- InSc2N3 (space group C2/m), sheared by +5.4% between the [010] and [001] axes: DFT (PBEsol) total energy per atom referenced to zero strain 13.25 meV per atom, shear stress 6.718 GPa
- NbCu (space group Pm-3m): r2SCAN meta-GGA (remark: doubtful: it includes the strain energy of another functional's geometry) formation energy from the elements 0.20 eV/atom
- CsCl-type CsF (space group Pm-3m): PBE+D3(BJ) (remark: without LO-TO splitting) highest-frequency Γ mode without LO–TO splitting 78 cm^-1; vs observed: CsF (Fm-3m): highest zone-centre phonon = 127 cm⁻¹ (film, far-infrared transmission)
- L12 MnNi3 (space group Pm-3m): AM05 cell volume per atom 10.6 A^3/atom; vs observed: volume = 11.60 Å³/atom (diffraction)
- PtCo2Si6 (space group Immm), cell parameters taken from Co2NiSi6: DFT (PBE) mean distance to the closest neighbouring atom 2.286 angstrom, mean Pt-site bond distance (CN = 8) 2.428 angstrom
- alpha-elemental tin: DFT (PBEsol) cell volume per atom 35.0 A^3/atom; vs observed: volume = 34.19 Å³/atom (diffraction)
- GaAuTe2 (space group P3m1): r2SCAN+D4 density of electronic states g(E) within roughly 0.2 eV on either side of the Fermi level 0.311 states/eV per atom
- Co6TaNb (space group P4/mmm): DFT-LDA density of electronic states g(E) within roughly 0.2 eV on either side of the Fermi level 0.975 states/eV per atom
- Tc4MgO8 (space group R-3m): SevenNet-l3i5 (machine-learned potential) bulk modulus B 85 GPa
- Tl2CS (space group R-3m), cell parameters taken from In2CS: RPBE total density of states (TDOS) at E_F 0.446 states/eV per atom, average Fermi velocity 7.086 10⁵ m/s
- Ni2IrTiSi8 (space group Cmmm): DFT (PBEsol) computed VBM–CBM gap 0.00 eV
- BiSnSbTe4 (space group R3m): DFT (PBEsol) computed VBM–CBM gap 0.24 eV
- cubic ruthenium ditelluride: DFT (PBE) unit cell dimension a 6.465 angstrom, calculated density 8.759 g/cm^3, mean distance to the closest neighbouring atom 2.675 angstrom, shortest Ru nearest-neighbour distance 2.675 angstrom, longest center-to-vertex distance in the Ru coordination polyhedron 2.675 angstrom; vs observed: a = 6.36 Å (C2 (pyrite type)), density = 9.066 g/cm³ (pyrite)
- BiSbSe4 (space group Cmcm): HSE06 hybrid DFT computed VBM–CBM gap 1.07 eV
- zinc monoselenide, +2% biaxial strain in (111), no Poisson relaxation: PBE0 computed minimum vertical band gap 2.425 eV; vs observed: unstrained ZnSe (zincblende, F-43m): band gap = 2.67 eV
- AlRuLa2O6 (space group I4/m), uniaxial [001] strain of +2.4%, laterally clamped: MACE-MPA-0 (machine-learned potential) total energy per atom referenced to zero strain 6.080 meV per atom, uniaxial stress (tension positive) 6.563 GPa
- SnGe2N4 (space group Imma), +2% biaxial strain in the (001) plane, other dimensions held: r2SCAN+rVV10 conduction-band effective mass 0.14 m₀
- cubic perovskite lead metastannate: PW91 conduction-band effective mass 0.25 m₀
- Cd2SSe (space group R-3m): r2SCAN meta-GGA cell volume per atom 21.7 A^3/atom
- In2Ga5AlP8 (space group P3m1), +3% uniaxial strain along [1-100]: GFN1-xTB (tight binding) total energy per atom referenced to zero strain 6.005 meV per atom, uniaxial stress (tension positive) 2.786 GPa
- La4Mn3FeSi4 (space group Pmm2), -1.5% biaxial strain in the (001) plane: WC density of electronic states g(E) within roughly 0.4 eV on either side of the Fermi level 0.811 states/eV per atom, near-E_F spin polarization -35.35 %, largest on-site spin moment 1.944 μ_B
- Cr3C (space group Pnma): DFT (PBEsol) formation energy from the elements -0.16 eV/atom
- indium monophosphide, under biaxial strain of +2% in the (001) plane: WC computed VBM–CBM gap 0.32 eV; vs observed: unstrained InP (cubic (-43m), F-43m): band gap = 1.35 eV
- Ga2AlN2As (space group P3m1), +1.2% uniaxial strain along [11-20]: DFT (PBEsol) unit cell dimension a 3.357 angstrom, cell parameter along the c axis 8.693 angstrom, calculated density 5.239 g/cm^3, mean distance to the closest neighbouring atom 2.008 angstrom, shortest N nearest-neighbour distance 1.902 angstrom, longest center-to-vertex distance in the N coordination polyhedron 2.028 angstrom
- TiPbO2S (space group Pmm2): LDA+U computed VBM–CBM gap 0.50 eV
- As4P3I3, sheet, +2% biaxial strain in its plane: HSE06@PBE (remark: doubtful) electron affinity χ 5.13 eV
- In5BN6 (space group R3): r2SCAN meta-GGA cell volume per atom 13.4 A^3/atom
- nickel tungsten oxide (space group P2/c): B3LYP (remark: not the ground state) net spin moment 0.33 Bohr magnetons per atom
- Mn3Li3SbO8 (space group C2/m): MACE-MPA-0 (machine-learned potential) cell volume per atom 11.2 A^3/atom
- VTaN (space group P3m1): PET-OMAD-S (machine-learned potential) elastic stiffness c44 71.84 GPa, Poisson's ratio (Hill) 0.330, longitudinal wave velocity of the polycrystalline aggregate 5.677 km s⁻¹, aggregate shear-wave velocity V_S 2.857 km s⁻¹, Debye temperature from elastic wave velocities 419.7 K
- SnMg2GeO6 (space group R3), under uniaxial strain of -1% in the [11-20] direction: r2SCAN+rVV10 (remark: doubtful) directional harmonic mean hole mass ⟨1/m_h*⟩⁻¹ 1.839 m₀
- B1 carborundum: GFN1-xTB (tight binding) total-energy difference E − E_P3m1 823.3 meV per atom